At the PBEsol level, LaCoSi (P4/nmm) shows a formation energy of -0.7 eV/atom.
At the PBEsol level, pyrochlore Lu2Ge2O7 (Fd-3m) shows a formation energy of -2.7 eV/atom.
According to r2SCAN+rVV10, H<sub>2</sub>S<sub>3</sub>Cl<sub>3</sub>F<sub>3</sub> (P1) has a formation energy of -0.9 eV/atom.
At the HSE06 level, BaYb2NiO5 (Immm) shows a formation energy of -2.8 eV/atom.
According to r2SCAN+U, K<sub>2</sub>CuCoF<sub>6</sub> (P4<sub>2</sub>/mcm) has a formation energy of -2.5 eV/atom.
At the PBE level, Mo3AsSe3 (P63/m) shows a formation energy of -0.4 eV/atom.
According to r²SCAN, AlSiP (P3m1) has a formation energy of -0.4 eV/atom.
According to r2SCAN+U+rVV10, lithium manganese(III) oxide (LiMnO<sub>2</sub>) (P-1) has a formation energy of -2.1 eV/atom. When LiMnO2 (Pmmn) is measured, the formation enthalpy is -839.4 kJ/mol (powder, 300 K).
At the r2SCAN+U level, potassium hexafluoromanganate (K<sub>2</sub>MnF<sub>6</sub>) (Fm-3m) shows a formation energy of -2.9 eV/atom.
At the rev-vdW-DF2 level, HgGaCl<sub>4</sub> (P-1) shows a formation energy of -1.1 eV/atom.
According to r2SCAN+rVV10, TiNiP (Pnma) has a formation energy of -1.2 eV/atom.
According to r²SCAN, Ag<sub>7</sub>V<sub>2</sub>F<sub>9</sub> (P1) has a formation energy of -1.8 eV/atom.
According to r2SCAN+D4, MoO<sub>3</sub>·H<sub>2</sub>O (Cm) has a formation energy of -1.6 eV/atom. When H2MoO4 (white, P-1) is measured, the formation enthalpy is -256.9 kcal/mol, or -1.591 eV/atom (298 K).
At the r2SCANh level, BaMg<sub>2</sub>Bi<sub>2</sub> (P-3m1) shows a formation energy of -0.8 eV/atom.
At the r2SCAN+U level, Tl<sub>2</sub>AgVCl<sub>6</sub> (C2/m) shows a formation energy of -1.2 eV/atom.
According to r2SCAN+U, Ba<sub>3</sub>Ni<sub>3</sub>ReO<sub>12</sub> (Cm) has a formation energy of -1.8 eV/atom.